Compound; Symmetry; System; Functional; Volume [Å^3/atom]; experimental value
IrCo6Ag5; Cmmm; -; SevenNet-l3i5 (machine-learned potential); 14.2; -
Ba₄AgAuO₆; Cmcm; -; GGA-PBEsol; 17.8; volume 18.22 Å³/atom (diffraction)
Sr₂Ru₄CuSb₃; P4̄m2; -; GGA-PBEsol; 20.5; -
In₂CO; R3̄m; +0.8% (0001) biaxial strain; PET-MAD-S 1.6 (machine-learned potential); 14.9; -
Fe₄CoAl₂; R3̄m; under 6 GPa; GGA-PBEsol; 10.9; -
Hf5Te4; I4/m; -; r2SCAN meta-GGA; 24.2; -
Ni8Mg; I4/mmm; -; HSE06 hybrid DFT; 11.7; -
Mg₄Pt₃Al; P4/mmm; -; PET-OMat-S (machine-learned potential); 16.5; -
β-Sn; I4₁/amd; uniaxial strain ε = +2.4% along [001]; GGA-PBEsol; 27.2; unstrained Sn (I41/amd): volume 27.06 Å³/atom (298 K, diffraction)
Ba2Sc3GaO8; P3; -; MACE-MPA-0+D3(BJ) (machine-learned potential); 17.9; -
Ag₂CuAl₄; R3m; -2% (0001) biaxial strain; GGA-PBEsol; 15.1; -
Ga₅PAs₃Sb; Imm2; -; r2SCAN+rVV10; 23.1; -
CaTiIrAl; P4/nmm; -; GGA-PBEsol; 17.0; -
Sc2Pd6B; Fm-3m; -; HSE06 hybrid DFT; 15.0; -
Nd2FeCoO6; P4/mmm; -; GGA-PBEsol; 10.6; -
C₁₈H₁₂N₆NiS₄; P1̄; under 3 GPa; r2SCAN+D3(BJ); 10.8; C18H12N6NiS4 (P-1) at ambient pressure: volume 12.44 Å³/atom (100 K, diffraction)